{"compound": "Nb2WMo2", "space_group": "R-3m, No. 166", "system": "(0001) slab, 9.2 Å film", "method": "DFT (PBEsol)", "work function φ [eV]": 4.00}
{"compound": "Cd", "system": "thin (001)-oriented layer, about 11 Å thick, with Zn for the outermost Cd", "method": "DFT (PBE)", "work function φ [eV]": 4.19}
{"compound": "VRuSi", "space_group": "F-43m, No. 216", "system": "(110) slab, 10.0 Å film", "method": "DFT (PBEsol)", "work function φ [eV]": 4.23}
{"compound": "α-Ti", "space_group": "P63/mmc, No. 194", "system": "(0001) slab, 13.9 Å film", "experiment": "work function 4.45 eV ((0001) face)", "method": "RPBE", "work function φ [eV]": 4.29}
{"compound": "Pb3Si5", "space_group": "R3m, No. 160", "system": "(11-20) slab, 8.6 Å film", "method": "DFT (PBE)", "work function φ [eV]": 4.17}
{"compound": "TaNbC", "space_group": "P3m1, No. 156", "system": "(11-20) slab, 4.7 Å film", "method": "DFT (PBEsol)", "work function φ [eV]": 3.57}
{"compound": "Ni2B", "space_group": "I4/mcm, No. 140", "system": "(101) slab, 6.4 Å film", "method": "DFT (PBE)", "work function φ [eV]": 4.91}
{"compound": "2H-TaS2", "system": "two-dimensional crystal, 1 layer", "experiment": "TaS2 (P63/mmc): work function 5.6 eV", "method": "DFT (LDA)", "work function φ [eV]": 6.17}
{"compound": "α-NbPd3", "system": "(100) slab, 3.9 Å film", "method": "DFT (r2SCAN)", "work function φ [eV]": 4.85}
{"compound": "Sn2CGe", "space_group": "P63mc, No. 186", "system": "(10-10) slab, 13.5 Å film", "method": "DFT (PBE)", "work function φ [eV]": 4.67}
{"compound": "delta-WN", "system": "(11-20) slab, 10.0 Å film", "experiment": "WN (phase not stated): work function 5 eV (capacitor top electrode material)", "method": "DFT (PBE)", "work function φ [eV]": 4.45}
{"compound": "Ti2RuCu", "space_group": "P4/mmm, No. 123", "system": "(110) slab, 4.3 Å film", "method": "DFT (PBEsol)", "work function φ [eV]": 4.27}
{"compound": "Co2GeSi", "space_group": "P21, No. 4", "system": "(100) slab, 9.1 Å film", "method": "PW91", "work function φ [eV]": 4.42}
{"compound": "TaN", "system": "thin (11-20)-oriented layer, about 9 Å thick", "method": "RPBE", "work function φ [eV]": 4.32}
{"compound": "PdPtSn8", "space_group": "C222, No. 21", "system": "(100) slab, 9.6 Å film", "method": "DFT (r2SCAN)", "work function φ [eV]": 4.41}
{"compound": "BaHg", "space_group": "Pm-3m, No. 221", "system": "(110) slab, 8.7 Å film", "method": "DFT (r2SCAN)", "work function φ [eV]": 2.53}
{"compound": "NiCu3", "space_group": "Pmmm, No. 47", "system": "(110) slab, 8.3 Å film", "method": "DFT (PBEsol)", "work function φ [eV]": 4.89}
{"compound": "CsK", "space_group": "P4/mmm", "system": "(101) surface, 11.7 Å film", "method": "DFT (PBEsol)", "work function φ [eV]": 2.24}
{"compound": "tetragonal YC2", "space_group": "I4/mmm, No. 139", "system": "(100) slab, 3.6 Å film", "method": "DFT (PBEsol)", "work function φ [eV]": 3.63}
{"compound": "WC-type NbN", "space_group": "P-6m2, No. 187", "system": "(11-20) slab, 8.8 Å film", "experiment": "NbN (phase not stated): work function 3.92 eV", "method": "DFT (PBE)", "work function φ [eV]": 4.06}
{"compound": "OsGa3", "space_group": "P42/mnm, No. 136", "system": "(001) slab, 10.1 Å film", "method": "DFT (PBEsol)", "work function φ [eV]": 4.60}
{"compound": "Hf2Ti7", "space_group": "Amm2, No. 38", "system": "(010) slab, 20.4 Å film", "method": "DFT (LDA)", "work function φ [eV]": 4.52}
{"compound": "HfTaSe2Te2", "space_group": "Pm, No. 6", "system": "two-dimensional crystal, 1 layer", "method": "DFT (LDA)", "remark": "doubtful", "work function φ [eV]": 4.69}
{"compound": "AlIr", "space_group": "R-3m", "system": "(11-20) surface, 8.4 Å film", "method": "DFT (PBE)", "work function φ [eV]": 4.46}
{"compound": "CoPdGe2", "space_group": "Pmn21, No. 31", "system": "(100) slab, 6.8 Å film", "method": "DFT (PBE)", "work function φ [eV]": 4.43}
{"compound": "Ag", "system": "thin (0001)-oriented layer, about 10 Å thick, with Al for the outermost Ag", "method": "DFT (PBE)", "work function φ [eV]": 3.96}
{"compound": "Ni3Fe", "space_group": "Pmmn, No. 59", "system": "(100) slab, 8.0 Å film", "method": "DFT (PBEsol)", "work function φ [eV]": 5.16}
{"compound": "MnNiAlSi", "space_group": "F-43m", "system": "(110) surface, 4.0 Å film", "method": "DFT (r2SCAN)", "work function φ [eV]": 4.58}
{"compound": "LaIrSi3", "space_group": "I4mm, No. 107", "system": "(100) slab, 8.6 Å film", "method": "DFT (PBE)", "work function φ [eV]": 4.03}
{"compound": "BiSbSeTe2", "system": "Zn incorporated on the Sb sublattice in a sheet, 14.3% Zn", "method": "DFT (PBEsol)", "remark": "doubtful", "work function φ [eV]": 5.34}
{"compound": "VCo2Si", "space_group": "Fm-3m, No. 225", "system": "(110) slab, 4.0 Å film", "method": "RPBE", "work function φ [eV]": 4.24}
{"compound": "MoVS4", "space_group": "Pmma", "system": "sheet, 2 layers", "method": "DFT (r2SCAN)", "work function φ [eV]": 6.12}